HfWO4(010) surface (Cmmm), film thickness 3.5 Å by GGA-PBEsol → mean distance to the nearest neighbour 1.985 Å, distance between the film's outermost nuclei 2.449 Å, shortest distance between two atoms 1.946 Å
Sb2STe2 (P3m1), neutral Sb vacancy (site 5 of 6), 45-atom cell by HSEsol → calculated widest gap near the Fermi level 0.318 eV, calculated gap between filled and empty levels 0.000 eV
silicon carbide (SiC) (Imm2) by r²SCAN → calculated band gap 0.50 eV; vs experimental value: SiC (6-layer polytype, P63mc): band gap = 3.02 eV (an indirect gap, less the exciton's binding energy, at 4.2 K, by photoluminescence)
CsKSnCl6 (F-43m), (110) surface, 7.4 Å film by HSE06@PBE → ionization energy 8.21 eV